Simulation summary

## ZnZr₆N₃ [P2₁/m, No. 11]
HSE06 hybrid DFT results
theoretical band-gap energy: 0.00 eV

## CoNiSi₂ [Pmn2₁, No. 31]
r2SCAN meta-GGA results
remark: the magnetic order is undecided
maximum local magnetic moment: 0.18 Bohr magnetons
magnetic polarization J: 0.04 T
magnitude of the spin polarisation P at the Fermi energy: 8 %
FM stabilisation energy against the most favourable competing order: 1 meV per magnetic atom

## HgIn₂GaSnP₅ [P2₁, No. 4]
r2SCAN+rVV10 results
ρ_calc: 5.32 g/cc
E_hull (compound itself excluded from the hull): 37 meV atom⁻¹
cohesive energy per atom: 3.25 eV/atom

## Ca₄YSb₃ (101̄0) [P3̄1m, No. 162]
r2SCAN meta-GGA results
surface energy γ: 0.69 J/m2

## W₂AlB₂ [P4₂/nmc, No. 137]
r2SCAN meta-GGA results
magnetic moment: 0.00 Bohr magnetons per atom

## CsCa₃Ge₄ (0 0 1) [Pmmn, No. 59]
r2SCAN meta-GGA results
surface energy γ: 0.05 J/m2

## AgCuVO₄ [Pnma, No. 62]
r2SCAN meta-GGA results
maximum local magnetic moment: 0.64 Bohr magnetons
magnetic polarization J: 0.00 T
FM stabilisation energy against the most favourable competing order: -27 meV per magnetic atom
experiment: ordered moment 0.13 μB (for Cu, 0.13 K, neutron powder diffraction)

## Nb₅Ge₄ [P1, No. 1], Heᵢ
r2SCAN meta-GGA results
E_b of one added He atom: -1.18 eV
V(host + one He atom) − V(host): 3.4 Å3
ΔM_tot of the cell on adding one He atom: 0.00 Bohr magnetons

## Zn₇Be₂₄SiTe₃₂ [P4̄3m, No. 215]
r2SCANh results
theoretical band-gap energy (incl. SOC): 1.32 eV
ρ_calc: 5.13 g/cc
E_hull (compound itself excluded from the hull): 57 meV atom⁻¹

## Sr₁₂Mg₂ZrAs₈Te₄ [P2, No. 3]
HSEsol results
magnetic moment: 0.00 Bohr magnetons per atom

## Hg₂CdTe₂Se [Cmc2₁, No. 36]
HSE06 hybrid DFT results
theoretical smallest valence-to-conduction band separation at the same k-point: 0.48 eV

## rock-salt stannous telluride (1 1 0) [Fm3̄m, No. 225]
r2SCAN+rVV10 results
surface energy γ: 0.41 J/m2

## ScIn(BO₃)₂ [R3̄, No. 148]
r2SCAN meta-GGA results
ρ_calc: 4.49 g/cc
E_hull (compound itself excluded from the hull): -3 meV atom⁻¹
cohesive energy per atom: 6.37 eV/atom

## Cu₄GaTi₃Ru₄O₂₄ [Immm, No. 71]
r2SCAN meta-GGA results
mean atomic volume: 10.2 Å^3/atom

## SrSn2Bi [P4/mmm], neutral Bi vacancy, Bi-rich
r2SCAN+rVV10 results
E_f: 0.77 eV

## Be₂SiC₂ [P4̄m2, No. 115]
r2SCAN+rVV10 results
magnetic moment: 0.00 Bohr magnetons per atom